crystal, symmetry, functional, remark, result, experimental value
rock-salt SrTe, Fm-3m, r2SCAN0, -, isotropic modulus of rigidity 23.1 GPa; E_iso 57.0 GPa; ν (polycrystalline) 0.234; elastic modulus C11 84.3 GPa; elastic modulus C12 11.5 GPa; elastic modulus C13 11.5 GPa, -
Cs2W3O9(TeO3), P63, "optB86b-vdW, Reuss's bound, as under hydrostatic pressure", -, compression modulus 49 GPa, -
D022 VNi3, I4/mmm, AM05, -, net magnetic moment μ 0.0 μ_B/atom, -
Na2SO3, #147, HSE06+D3, -, average volume per atom 12 Å³ per atom, volume = 13.10 Å³/atom (diffraction)
Ga3Ce3Ge2O10S3, #190, RPBE, -, lattice constant a 10.349 Å; unit-cell edge length c 7.531 Å, -
ferroelectric NaNO2, -, "r2SCAN, harmonic", without LO-TO splitting, maximum zone-center phonon frequency (no LO-TO splitting) 1367 cm-1, "highest zone-centre phonon = 1327 cm⁻¹ (powder, Raman)"
double perovskite WCa3O6, -, r2SCAN+rVV10, -, lattice constant a 5.508 Å; b-axis lattice constant 5.799 Å; unit-cell edge length c 9.651 Å; unit-cell angle β 124.46 degrees, "a = 5.54, b = 5.79 Å (powder XRD, on the paper's own axes)"
delta-AlO2H, #31, HSEsol, -, formation energy from the elements -2.5 eV atom⁻¹, "AlO2H (boehmite, Cmcm): formation enthalpy = -1000 kJ/mol, or -2.591 eV/atom (298 K)"
USi3, #221, "PET-OMATPES (a learned potential that was trained on r2SCAN), at its own relaxed structure and not DFT's", -, average volume per atom 16 Å³ per atom, volume = 16.44 Å³/atom (diffraction)
InSb-I, -, r2SCANh, -, isotropic modulus of rigidity 23.9 GPa; E_iso 61.1 GPa; ν (polycrystalline) 0.276; elastic modulus C11 66.9 GPa; elastic modulus C12 34.8 GPa; elastic modulus C13 34.8 GPa, "shear modulus = 22.1 GPa (isotropic average of measured elastic constants), Young's modulus = 61.9 GPa (zincblende, isotropic polycrystal average), Poisson's ratio = 0.298 (isotropic average of measured elastic constants), C11 = 64.72 GPa (single crystal, 300 K), C12 = 36.7 GPa (single crystal, 298 K, adiabatic)"
wurtzite CdSe, -, "PET-OMat (a learned potential that was trained on PBE), at its own relaxed structure and not DFT's", -, average volume per atom 30 Å³ per atom, volume = 28.05 Å³/atom (diffraction)
rutile MgF2, #136, revPBE, -, low-frequency dielectric constant 6, static permittivity = 5.5